Computed values

Task: estimate the PET-MAD-S 1.6 (machine-learned potential) result for ordered CdSe0.8Te0.2 (I-4m2).
Answer: shear modulus (Hill average) 15.55 GPa, Young's modulus (Hill average) 41.85 GPa, elastic constant C11 70.74 GPa, elastic constant C12 26.63 GPa, elastic constant C13 39.10 GPa and elastic constant C33 56.18 GPa

Q: What does PET-OMat-S (machine-learned potential) give for MgCl2 (P6_3/mmc)?
A: The shear modulus (Hill average) is 11.16 GPa and the Young's modulus (Hill average) is 30.28 GPa.

Q: What does MACE-MPA-0 (machine-learned potential) give for KYMo2O6 (P4/mmm)?
A: The shear modulus (Hill average) is 57.86 GPa, the Young's modulus (Hill average) is 154.3 GPa, the elastic constant C11 is 213.0 GPa, the elastic constant C12 is 109.1 GPa, the elastic constant C13 is 115.0 GPa and the elastic constant C33 is 306.6 GPa.

Q: What does MACE-MPA-0+D3(BJ) (machine-learned potential) give for ordered LuTa0.5Nb0.5O4 (P2)?
A: The shear modulus (Hill average) is 64.85 GPa, the Young's modulus (Hill average) is 170.5 GPa, the Poisson's ratio (Hill average) is 0.314, the longitudinal speed of sound in a polycrystal is 5.209 km/s, the transverse speed of sound in a polycrystal is 2.711 km/s and the elastic Debye temperature is 396.8 K.

When InP (F-43m) is measured, the shear modulus is 34.3 GPa (isotropic average of measured elastic constants). When InP (zincblende, F-43m) is measured, the Young's modulus is 92 GPa (single crystal, 300 K, any direction within (111) plane, derived from measured elastic constants, ultrasound velocity).
Task: estimate the LDA result for wurtzite InP (P63mc).
Answer: shear modulus (Hill average) 33.43 GPa, Young's modulus (Hill average) 86.63 GPa, elastic constant C11 118.9 GPa, elastic constant C12 51.90 GPa and elastic constant C13 39.18 GPa

Task: estimate the PET-OMat-S+D3(BJ) (machine-learned potential) result for Cs2PbSnBr6 (P4/m).
Answer: shear modulus (Hill average) 7.71 GPa, Young's modulus (Hill average) 20.56 GPa, elastic constant C11 26.39 GPa, elastic constant C12 17.79 GPa, elastic constant C13 12.90 GPa and elastic constant C33 48.93 GPa

Task: estimate the PET-OMAD-S (machine-learned potential) result for ZrMoN2 (P-3m1) (P-3m1 ordering, 8% unlike pairs).
Answer: shear modulus (Hill average) 140.3 GPa, Young's modulus (Hill average) 360.9 GPa, highest zone-centre vibration of the computed cell 569.1 cm⁻¹, energy relative to the P3m1 order 2.703 meV/atom, Poisson's ratio (Hill average) 0.285 and longitudinal speed of sound in a polycrystal 7.552 km/s

Q: What does optB88-vdW give for 1T-SnSSe?
A: The shear modulus (Hill average) is 19.06 GPa, the Young's modulus (Hill average) is 48.24 GPa, the elastic constant C11 is 102.5 GPa, the elastic constant C12 is 29.05 GPa and the elastic constant C13 is 17.77 GPa.

As measured, InN (P63mc) has a nanoindentation hardness of 8.8 GPa (295 K, nanoindentation on the basal faces).
Q: What does PBE give for cubic InN?
A: The shear modulus (Hill average) is 52.69 GPa, the Young's modulus (Hill average) is 138.4 GPa, the energy relative to the wurtzite structure is 9.64 meV/atom, the Poisson's ratio (Hill average) is 0.314, the Vickers hardness (empirical estimate) is 7.956 GPa and the longitudinal speed of sound in a polycrystal is 5.386 km/s.

Measurements on Ag (Fm-3m) find a shear modulus of 30.3 GPa (fcc), a Young's modulus of 79 GPa (polycrystal, 291 K, worked, static or longitudinal vibrations), a C11 of 120 GPa (fcc, single crystal, 298 K), a C12 of 93.7 GPa (single crystal, 300 K, adiabatic) and a C44 of 46.1 GPa (A1, single crystal, 298 K, adiabatic).
Task: estimate the PET-OMAD-S (machine-learned potential) result for Ag (Fm-3m).
Answer: shear modulus (Hill average) 40.62 GPa, Young's modulus (Hill average) 108.8 GPa, elastic constant C11 148.2 GPa, elastic constant C12 94.59 GPa and elastic constant C44 53.70 GPa

Task: estimate the PBEsol result for cubic BaCl2 (Fm-3m).
Answer: shear modulus (Hill average) 13.15 GPa, Young's modulus (Hill average) 34.89 GPa, elastic constant C11 56.66 GPa, elastic constant C12 22.17 GPa and elastic constant C44 10.95 GPa

Q: What does LDA give for AlGa2N3 (P3m1)?
A: The shear modulus (Hill average) is 116.6 GPa, the Young's modulus (Hill average) is 294.2 GPa, the elastic constant C11 is 376.9 GPa, the elastic constant C12 is 140.4 GPa and the elastic constant C13 is 103.9 GPa.